With DFT (r2SCAN), we obtain for TmAgSe2 in P212121, orthorhombic (remark: without LO-TO splitting) an ω_max(Γ) of 207 cm-1.

With r2SCAN+U, we obtain for BiCoSeO6 in P-31c (remark: without LO-TO splitting) an ω_max(Γ) of 723 cm-1.

Calculations on Mg6CoO8 in Fm-3m, cubic with r2SCAN+U (remark: without LO-TO splitting) yield an ω_max(Γ) of 590 cm-1.

Calculations on CuGaBrCl3 in P1, triclinic with r2SCAN+rVV10 (remark: without LO-TO splitting) yield an ω_max(Γ) of 354 cm-1.

Calculations on Pd7Se2 in P21/c, monoclinic with DFT (r2SCAN) (remark: without LO-TO splitting) yield an ω_max(Γ) of 222 cm-1.

Calculations on BiGaTe in Pm, monoclinic with r2SCAN+rVV10 (remark: without LO-TO splitting) yield an ω_max(Γ) of 231 cm-1.

Calculations on Sr2CrWO6 in I4/mmm, tetragonal with r2SCAN+U (remark: has imaginary modes; without LO-TO splitting) yield an ω_max(Γ) of 871 cm-1.

Calculations on SrVSi2O6 in C2/c, monoclinic with r2SCAN+U (remark: without LO-TO splitting) yield an ω_max(Γ) of 1046 cm-1.

Calculations on AgCdInS3 in Cm with r2SCAN+rVV10 (remark: without LO-TO splitting) yield an ω_max(Γ) of 340 cm-1.

Calculations on PtGaCrO6 in P42nm, tetragonal with DFT (r2SCAN) (remark: without LO-TO splitting) yield an ω_max(Γ) of 755 cm-1.

In experiments on BiSBr (Pnma), the highest zone-centre phonon is 286.7 cm⁻¹ (Raman spectroscopy). With r2SCAN+rVV10, we obtain for demicheleite-(Br) (BiSBr) (remark: without LO-TO splitting) an ω_max(Γ) of 297 cm-1.

Experiment gives CaS (Fm-3m) a highest zone-centre phonon of 232 cm⁻¹ (infrared spectroscopy). With DFT (r2SCAN), we obtain for B1 CaS (remark: without LO-TO splitting) an ω_max(Γ) of 228 cm-1.

With r2SCAN+U, we obtain for Gd2V2O7 in Fd-3m, cubic (remark: has imaginary modes; without LO-TO splitting) an ω_max(Γ) of 725 cm-1.

In experiments on GaSe (ε, P-6m2), the highest zone-centre phonon is 308.6 cm⁻¹ (298 K, A1' mode, Raman). With r2SCAN+rVV10, we obtain for 4H-GaSe (remark: without LO-TO splitting) an ω_max(Γ) of 310 cm-1.

With DFT (r2SCAN), we obtain for Dy2S3 in Pnma, orthorhombic (remark: without LO-TO splitting) an ω_max(Γ) of 345 cm-1.

Calculations on Ba3Ca2Ge2N6 in C2/c, monoclinic with DFT (r2SCAN) (remark: without LO-TO splitting) yield an ω_max(Γ) of 721 cm-1.

With DFT (r2SCAN), we obtain for CaPd2As2 in I4/mmm (remark: without LO-TO splitting) an ω_max(Γ) of 240 cm-1.

Calculations on Ag4HfSe4 in I-42m, tetragonal with r2SCAN+rVV10 (remark: has imaginary modes; without LO-TO splitting) yield an ω_max(Γ) of 242 cm-1.

With DFT (r2SCAN), we obtain for LiO2 in Pbca, orthorhombic (remark: without LO-TO splitting) an ω_max(Γ) of 1233 cm-1.

In the lab, CdS (F-43m) shows a highest zone-centre phonon of 246 cm⁻¹ (film, 4.1 nm, 100 K, in situ resonant Raman). With r2SCAN+rVV10, we obtain for CdS in P63mc, hexagonal (remark: without LO-TO splitting) an ω_max(Γ) of 301 cm-1.

Calculations on Ag2ZnGeS4 in Pmn21, orthorhombic with DFT (r2SCAN) (remark: without LO-TO splitting) yield an ω_max(Γ) of 392 cm-1.

With DFT (r2SCAN), we obtain for YNbN2 in P63/mmc, hexagonal (remark: without LO-TO splitting) an ω_max(Γ) of 672 cm-1.

Calculations on Co3FeSe4 in Cm with r2SCAN+U (remark: without LO-TO splitting) yield an ω_max(Γ) of 270 cm-1.

Calculations on La2S3 in Pnma with r2SCAN+rVV10 (remark: without LO-TO splitting) yield an ω_max(Γ) of 312 cm-1.